{"compound": "nickel(II) tungstate", "space_group": "P2/c", "method": "LAK", "theoretical electronic band gap [eV]": 1.98, "measured": "optical gap 3.0 eV (from a Tauc plot that assumes an indirect gap, at room temperature, by optical absorption, on a platelet of compacted powder)"}
{"compound": "LiSr₂CuO₄", "space_group": "P4/mmm", "method": "GGA-PBEsol", "remark": "doubtful", "theoretical electronic band gap [eV]": 0.30}
{"compound": "Ba₄SnBr₁₀", "space_group": "I4/m", "method": "HSE", "theoretical electronic band gap [eV]": 4.42}
{"compound": "Co₃GeO₄", "space_group": "I4̄2m", "method": "r2SCAN+rVV10", "theoretical electronic band gap [eV]": 0.00}